Computed values

Q: What does LDA give for a nanosheet of ordered Hf0.5Ti0.5SSe (biaxially strained in-plane by -1.6%)?
A: The work function is 5.6 eV.

Task: estimate the HSE06 result for magnesium metagermanate (100) (C2/m) (film thickness 18.5 Å).
Answer: conduction band minimum below the vacuum level 4.6 eV

Task: estimate the PBE result for γ-tellurium dioxide (010) (film thickness 7.7 Å).
Answer: VBM depth below vacuum 5.9 eV

Task: estimate the PET-MAD-S 1.6 (machine-learned potential) result for a neutral Al monovacancy in aluminum sulfide (R-3c) (in the sulfur-rich limit, using a cell of 40 atoms).
Answer: formation energy 2.5 eV

Q: What does PET-OMAD-S (machine-learned potential) give for neutral N on the C site in Hf2CN (P4/mmm) (32-atom supercell, elemental reference states)?
A: The formation energy is -1.8 eV.

Q: What does PBE give for HgTe (F-43m) (remark: doubtful)?
A: The Hill shear modulus is 10.95 GPa, the aggregate Young's modulus Y (VRH) is 29.68 GPa, the elastic constant C11 is 42.09 GPa, the elastic constant C12 is 30.27 GPa, the elastic constant C44 is 16.53 GPa and the VRH Poisson's ratio is 0.355.
When it is measured, the shear modulus is 14.7 GPa, the Young's modulus is 39.4 GPa (290 K, Hill average from single-crystal stiffnesses), the C11 is 54.8 GPa (zincblende, 290 K), the C12 is 38.1 GPa (zincblende, 290 K), the C44 is 21.1 GPa (single crystal) and the Poisson's ratio is 0.344 (isotropic average of measured elastic constants).

Q: What does r2SCAN give for a substitutional Pb impurity at the In site (site 1 of 4) in In4GaAlP6 (P1) (1 out of 16) (remark: doubtful: it includes the strain energy of another functional's geometry)?
A: The substitutional energy is 1.8 eV.

Q: What does PBE give for eta-AuSn4 (Ccce)?
A: The enthalpy of formation is -0.1 eV per atom.
As measured, AuSn4 (phase not stated) has a formation enthalpy of -9.25 kcal/mol, or -0.0802 eV/atom (298.15 K).

Task: estimate the r2SCAN result for a neutral Sn vacancy (site 1 of 6) in Sn3Si2 (Cm) (30-atom cell, Si-rich).
Answer: formation energy 3.1 eV

Task: estimate the PBE result for Cd2ZnTe3 (11-20) (P3m1) (film thickness 4.6 Å).
Answer: specific surface energy 0.2 J m-2

Q: What does PBEsol give for a substitutional Si impurity at the Al site in InAlO3 (R3c) (1 out of 8)?
A: The substitutional energy is 2.2 eV.

Task: estimate the PBE0@PBE result for InGaO3 (0001) (R-3) (film thickness 18.8 Å).
Answer: conduction band minimum below the vacuum level 3.8 eV

Task: estimate the EAM (force field) result for Cu4Al3 (R-3m).
Answer: frequency of the lowest Γ-point optical mode (negative values denote imaginary frequencies) 48.08 cm^-1

Q: What does PBEsol give for a neutral Ti monovacancy in Cu2CdTiS4 (I-42m) (supercell size: 32 atoms)?
A: The mean radial shift ⟨Δr⟩ of the defect's first neighbours (negative if inward) is -0.139 Å and the maximum change in position of a host atom is 0.215 Å.

Task: estimate the LDA result for a (10-10) thin film of molybdenum monocarbide (thickness of about 10 Å, with substitution of the outermost C by As).
Answer: theoretical energy band gap 0.0 eV

Task: estimate the PBE0@PBE result for a substitutional Hg impurity at the Cd site in cadmium sulfide (I-4m2) (biaxial ε∥ = +2% on (001), doping level 1/16).
Answer: theoretical widest gap in the density of states around EF 2.374 eV and theoretical energy gap between occupied and unoccupied states 2.374 eV
In the lab, undoped CdS (wurtzite, P63mc) shows a band gap of 2.53 eV (300 K).

Task: estimate the r2SCAN result for SiGe (P21).
Answer: lattice parameter along the a axis 11.10 Å, b-axis length 5.550 Å, lattice parameter c 11.10 Å and lattice angle β of the conventional cell 90.01 degrees

Task: estimate the PBE+D3(BJ) result for MgZnAsCl (P3m1) (remark: without LO-TO splitting).
Answer: highest optical phonon frequency at Γ 306 cm^-1

Task: estimate the PBEsol result for NiPt (11-20) (R-3m) (film thickness 9.3 Å).
Answer: density of states N(E) averaged over approximately EF ± 0.2 eV 1.559 states/eV per atom, spin polarisation in the vicinity of the Fermi level -62.54 % and highest spin moment of any atom 0.916 μB

Q: What does r2SCAN give for ordered GaAs0.8Sb0.2 (11-20) (R3m) (film thickness 6.1 Å)?
A: The conduction band minimum below the vacuum level is 4.7 eV.

Q: What does PBE give for a sheet of La2C2IBr?
A: The density of states N(E) averaged over approximately EF ± 0.4 eV is 0.295 states/eV per atom.

Q: What does PBEsol give for ordered PtCuTe1.5S0.5 (I4/mmm)?
A: The density of states N(E) averaged over approximately EF ± 0.4 eV is 0.518 states/eV per atom.

Q: What does PBEsol give for the (110) surface of fluorite-type LaH2 (Fm-3m) (5.9 Å film)?
A: The theoretical energy band gap is 0.0 eV.
In experiments on bulk LaH2 (Fm-3m), the band gap is 0 eV (a metal, no gap).

Task: estimate the LDA result for zinc blende gallium antimonide (110) (film thickness 8.6 Å).
Answer: VBM depth below vacuum 4.7 eV
Measurements on the (110) surface of GaSb (F-43m) find an ionisation energy of 4.79 eV (single crystal, (110) face, 1x1 surface).